| Compound | Symmetry | Theory | Volume [A^3/atom] | measured |
|---|---|---|---|---|
| tetragonal Na3SbS4 | P-421c, tetragonal | rev-vdW-DF2 | 23.0 | volume 23.39 Å³/atom (diffraction) |
| B11 ZrAg | P4/nmm | r²SCAN | 20.0 | volume 19.85 Å³/atom (diffraction) |
| L12 YPt3 | - | SCAN | 16.8 | volume 16.93 Å³/atom (diffraction) |
| In4(P2S6)3 | P21/c, monoclinic | GGA-PBEsol | 22.7 | volume 22.39 Å³/atom (diffraction) |
| potassium oxide K2O2 | Cmce, orthorhombic | vdW-DF2 | 20.0 | volume 19.10 Å³/atom (diffraction) |
| Sc-Au compound ScAu2 | I4/mmm, tetragonal | r2SCAN+D4 | 18.1 | - |
| KH | Fm-3m | MACE-MPA-0 (a learned potential that was trained on PBE), at its own relaxed structure and not DFT's | 22.6 | volume 23.15 Å³/atom (diffraction) |
| CsInTe2 | C2/c | vdW-DF2 | 48.1 | volume 42.56 Å³/atom (293 K, diffraction) |